First-principles data

vdW-DF2 predicts that rhombohedral vanadium trioxide (remark: in its own antiferromagnetic order) has a net magnetic moment μ of 0.00 μB/atom. DFT (PBE) predicts that VPbO3Cl [#62] has a cell volume per atom of 17.5 Å³/atom. SCAN predicts that barium manganese arsenide [#139] has a length of lattice vector a of 4.137 Å and a cell parameter along the c axis of 13.424 Å. Experiment gives it a = 4.169, c = 13.473 Å (tetragonal ThCr2Si2-type, single crystal, 293 K, single-crystal x-ray diffraction). r2SCAN0 gives orthorhombic calcium zirconium oxide an incompressibility of 172 GPa. In the lab, it shows a bulk modulus of 154 GPa (high-pressure diffraction). PBE+U predicts that kagome-staircase nickel orthovanadate has an E_f of -1.88 eV atom⁻¹. r2SCAN+D3 predicts that selenium(IV) oxide [#135] has a cell volume per atom of 14.7 Å³/atom. Measurements on SeO2 (P42/mbc) find a volume of 14.65 Å³/atom (173 K, diffraction). rVV10 gives Cu2NiSn [Fm-3m] an E_f of 0.08 eV atom⁻¹. Experiment gives Cu2NiSn (alloy, Fm-3m) a formation enthalpy of -56.39 kJ/mol (298 K, tin solution drop calorimetry). r2SCAN0 gives iridium triarsenide [#204] a calculated E_g (direct) of 1.63 eV. r2SCAN+rVV10 gives CsCl-type PdLu an E_f of -0.94 eV atom⁻¹. RPBE gives Heusler FeCo2Ge [#225] a net magnetic moment μ of 1.45 μB/atom. As measured, FeCo2Ge (Fm-3m) has a saturation moment per atom of 1.385 μB (full-Heusler). PBE0 gives rock-salt europium(II) selenide an ω_TO(Γ) of 120 cm⁻¹. Experiment gives it a zone-centre TO phonon of 130 cm⁻¹ (cubic, 4.2 K, Raman scattering). optB86b-vdW predicts that AlRe2 [#139] has a length of lattice vector a of 2.985 Å and a cell parameter along the c axis of 9.619 Å. As measured, it has a = 2.98, c = 9.58 Å (powder). CAM-B3LYP gives indium(III) phosphide (on the r2SCAN+rVV10 structure) a calculated electronic band gap of 3.71 eV. In experiments on it, the band gap is 1.42 eV. revPBE+D3 gives tetragonal bismuthyl bromide a cell volume per atom of 20.6 Å³/atom. Experimentally, it has a volume of 20.64 Å³/atom (diffraction). DFT (PBEsol) predicts that filled skutterudite Fe4PrP12 (remark: 4f moments left out) has a net magnetic moment μ of 0.00 μB/atom. revPBE gives monoclinic gallium sesquisulfide [#9] a calculated electronic band gap of 1.67 eV. Experiment gives it a band gap of 2.8 eV.